Cs₃TaO₈ (space group I-42m, No. 121)
functional: MACE-MPA-0 (machine-learned potential)
volume per atom: 20.0 A^3/atom

K₂S (space group Fm-3m, No. 225)
functional: MACE-MPA-0 (machine-learned potential)
volume per atom: 34.9 A^3/atom
experimental value: volume 33.65 Å³/atom (diffraction)

Li₃TlSe₃ (space group Pm-3m, No. 221)
functional: DFT (r2SCAN)
volume per atom: 24.5 A^3/atom

ZrVSi₂ (space group Pmn2₁, No. 31)
functional: DFT (LDA)
volume per atom: 14.8 A^3/atom

HfTaNb₂N₄ (space group P3m1, No. 156)
functional: DFT-PBE
volume per atom: 11.0 A^3/atom

rutile-type MgH₂
functional: PET-MAD-S 1.6 (machine-learned potential)
volume per atom: 10.0 A^3/atom
experimental value: volume 10.27 Å³/atom (diffraction)

rutile-type OsO₂
functional: MACE-MPA-0 (machine-learned potential)
volume per atom: 10.9 A^3/atom
experimental value: volume 10.75 Å³/atom (diffraction)

Cu3Ti-type Cu₃Sn
functional: PET-OMat-S (machine-learned potential)
volume per atom: 14.5 A^3/atom
experimental value: volume 14.05 Å³/atom (diffraction)